InTaO4 [C2]; WC (remark: doubtful: it includes the strain energy of another functional's geometry); energy relative to the ordered P2/c structure 39.02 meV/atom
Ni3Rh3Al2 [Pmmm]; DFT (LDA); total magnetic moment per atom 0.04 μB per atom
C4H4N8O2 [P2_1/c, no. 14], at p = 4.5 GPa; r2SCAN+D4; V/N 8.4 Å³/atom [observed: C4H4N8O2 (P21/c) at ambient pressure: volume = 10.03 Å³/atom (153 K, diffraction)]
ScAuGa [P-6m2, no. 187]; DFT (r2SCAN); V/N 18.3 Å³/atom
M'-type lutetium tantalate, +2% equibiaxial strain in (100), other strain components zero; HSEsol; calculated band gap 5.70 eV
L10 TiIr, uniaxially strained by -0.8% along [001]; DFT (LDA); DOS within ~0.2 eV of EF 1.014 states/eV per atom; average band velocity magnitude at EF 4.173 10⁵ m/s
HfTa3Zn8 [P3m1]; MACE-MPA-0 (machine-learned potential) (remark: without LO-TO splitting); highest Γ-point phonon frequency 283 cm^-1
TiSi2O6 [C2]; MACE-MPA-0 (machine-learned potential); V/N 15.2 Å³/atom
WTiV2O8 [Cm, no. 8]; DFT-PBEsol; calculated band gap 0.00 eV
Cs3RhClF5 [Cm, no. 8], at the lattice parameters of Rb3RhClF5; r2SCAN+SOC (remark: doubtful); electron effective mass 3.47 m₀
Zn2PbSe4 [I-42m, no. 121]; DFT (r2SCAN); calculated min. direct gap 0.438 eV
Hf4TiBN4 [I4/m, no. 87]; DFT (LDA) (remark: doubtful: it includes the strain energy of another functional's geometry); ΔEf -1.84 eV per atom
K2Sc2Bi2S [I4/mmm, no. 139]; r2SCAN-L; calculated band gap 0.00 eV
CeAs5 [P2_1/m, no. 11], at the lattice parameters of CeP5; DFT-PBEsol; avg. NN distance rNN 2.484 Å; avg. 1NN shell distance (As site) 2.435 Å
ScPdSn2 [P4/nmm]; DFT-PBEsol; ΔEf -0.67 eV per atom
Ba3Cr2O8 [R-3m], +0.75% biaxial strain in the (10-10) plane; DFT (LDA); V/N 14.9 Å³/atom [observed: unstrained Ba3Cr2O8 (R-3m): volume = 15.68 Å³/atom (296 K, diffraction)]
Sn3Cu2AgS8 [R-3m, no. 166], at the lattice parameters of Ti3Cu2AgS8; hybrid DFT (HSE06); DOS within ~0.4 eV of EF 0.256 states/eV per atom
Pb2Cd4Se3Te3 [Cm]; hybrid DFT (HSE06); V/N 33.9 Å³/atom
InTe2 [P6_3/mmc, no. 194]; MS-B86bl; calculated band gap 0.00 eV
CdMg2ZnS4 [P3m1], P3m1 order with 40% unlike pairs; SCAN+rVV10 (remark: doubtful: it includes the strain energy of another functional's geometry); energy measured from that of the P3m1 ordering with an unlike-pair fraction of 20% 0.071 meV/atom
RbMgCrBr6 [P312, no. 149]; hybrid DFT (HSE06); cell parameter a 6.738 Å; lattice constant c 7.806 Å; density 3.469 g/cm3; avg. NN distance rNN 2.644 Å
Ga4AlN2As3 [Imm2, no. 44]; DFT (r2SCAN); density 5.360 g/cm3; avg. NN distance rNN 2.214 Å; cell parameter a 3.699 Å; cell length b 3.725 Å; lattice constant c 25.12 Å; mean distance between the nitrogen site and the 4 closest atoms 2.060 Å
Zr5Sb4 [P63/mcm], -1% biaxial strain in the (11-20) plane; DFT (r2SCAN); DOS within ~0.4 eV of EF 0.557 states/eV per atom; E_strained − E_unstrained 2.742 meV/atom; ⟨σ∥⟩ (tension positive) -1.983 GPa
Pb2CdSnS4 [R-3m, no. 166]; DFT (r2SCAN); ΔEf -0.62 eV per atom
CaYB2Se6 [R-3, no. 148]; SevenNet-0 (machine-learned potential); ΔEf -0.86 eV per atom
RuCo3Ni2 [Amm2, no. 38]; DFT-PBEsol; ΔEf 0.07 eV per atom
GeSi13 [Cm, no. 8]; DFT (r2SCAN); calculated min. direct gap 0.971 eV
NbPt3 [I4/mmm, no. 139]; hybrid DFT (HSE06); calculated band gap 0.00 eV
Ga6S2OSe6 [Imm2, no. 44], at the lattice parameters of Al6S2OSe6; HLE16; calculated band gap 2.24 eV
Ti5Cu3Co2 [P3m1, no. 156]; DFT-PBEsol; DOS within ~0.2 eV of EF 1.120 states/eV per atom; spin polarisation near the Fermi level -9.55 %; largest local magnetic moment (spin contribution) 0.574 Bohr magnetons
MnP-type nickel germanide, strained +2.25% in shear between [010] and [100]; DFT (r2SCAN); avg. NN distance rNN 2.324 Å; shortest center-to-vertex distance in the Ge coordination polyhedron 2.324 Å; longest Ge bond length in the first coordination shell 2.487 Å
NaAu5Zn [I-4m2, no. 119]; DFT-PBEsol; optical reflectance for 589 nm light 69.33 %; n(589 nm) 2.243; 589 nm extinction coefficient 4.328; n(193 nm) 0.929; 193 nm extinction coefficient 1.424